{"compound": "RuHfC", "space_group": "P-62m, #189", "method": "HSE06", "calculated band gap [eV]": 0.00}
{"compound": "HfCdN2", "space_group": "R-3m, #166", "system": "+0.8% (0001) biaxial strain", "method": "r²SCAN+SOC", "calculated band gap [eV]": 2.10}
{"compound": "ordered Sn0.5Ge0.4Si0.1", "space_group": "Imm2, #44", "method": "vdW-DF-C09", "calculated band gap [eV]": 0.00}
{"compound": "Na2ScO6Br", "space_group": "R-3", "system": "on the lattice of Na2ScO6I", "method": "DD-r²SCANH", "calculated band gap [eV]": 3.43}
{"compound": "NbVW2", "space_group": "F-43m", "method": "PBEsol", "calculated band gap [eV]": 0.00}
{"compound": "ZnNiRuY2", "space_group": "Imm2, #44", "system": "-2% (001) biaxial strain", "method": "HSE06", "calculated band gap [eV]": 0.00}
{"compound": "Zr2SbP", "space_group": "P63/mmc", "method": "r²SCAN", "calculated band gap [eV]": 0.00}
{"compound": "CuAuCo", "space_group": "P3m1, #156", "system": "+1% (11-20) biaxial strain", "method": "HISS", "calculated band gap [eV]": 0.00}
{"compound": "Sc2Si", "space_group": "P-62m, #189", "system": "using the Ti2Si cell parameters", "method": "HSE06", "calculated band gap [eV]": 0.00}
{"compound": "IrLiSe2", "space_group": "R-3m, #166", "method": "HSE06", "calculated band gap [eV]": 1.77}
{"compound": "Zr2InSn", "space_group": "P4/mmm", "method": "BLYP", "calculated band gap [eV]": 0.00}
{"compound": "Pt4Nb", "space_group": "I4/m, #87", "method": "HSE06", "calculated band gap [eV]": 0.00}
{"compound": "Cs4PI", "space_group": "R-3m, #166", "method": "r²SCAN", "calculated band gap [eV]": 0.16}
{"compound": "MoTa4", "space_group": "R-3m, #166", "method": "HSE03", "calculated band gap [eV]": 0.00}
{"compound": "monoclinic gallium(III) oxide", "system": "-2.4% [100] uniaxial strain, lateral dimensions fixed", "method": "HSE06", "calculated band gap [eV]": 4.30, "observed": "unstrained Ga2O3 (β, C2/m): band gap = 4.6 eV"}
{"compound": "silicon phosphide", "space_group": "R-3m, #166", "method": "sX-LDA", "calculated band gap [eV]": 0.67, "observed": "SiP (Cmc21): band gap = 1.71 eV"}
{"compound": "TaVSi2P2", "space_group": "P4mm", "method": "HISS", "calculated band gap [eV]": 0.00}
{"compound": "ordered Ga0.75Al0.25Sb", "space_group": "Pmm2, #25", "method": "HSE06", "calculated band gap [eV]": 1.01}
{"compound": "brownmillerite In2Sr2O5", "system": "+2% [001] uniaxial strain, lateral dimensions fixed", "method": "HISS", "calculated band gap [eV]": 3.01}
{"compound": "Zr5HfN6", "space_group": "P4/mmm, #123", "method": "WC", "calculated band gap [eV]": 0.00}
{"compound": "cadmium bromide", "space_group": "P3m1, #156", "method": "DD-r²SCANH", "calculated band gap [eV]": 5.22, "observed": "CdBr2 (R-3m): band gap = 4.5 eV"}
{"compound": "HfRb2Cl2I4", "space_group": "C2/m, #12", "system": "under uniaxial strain of -0.5% in the [100] direction", "method": "HSE06", "calculated band gap [eV]": 3.38}
{"compound": "W5Cr3", "space_group": "Im-3m, #229", "method": "r²SCAN+rVV10", "calculated band gap [eV]": 0.00}
{"compound": "MoTi3Zr2C6", "space_group": "P4/mmm, #123", "method": "HSE06", "calculated band gap [eV]": 0.00}